r2SCAN gives CoTa2 (No. 140) a volume per atom of 15.3 Å³ per atom. Measurements on it find a volume of 15.49 Å³/atom (diffraction).

r2SCAN predicts that In5AgLa (No. 123) ((001) in-plane biaxial strain of -1.5%) has a volume per atom of 25.5 Å³ per atom.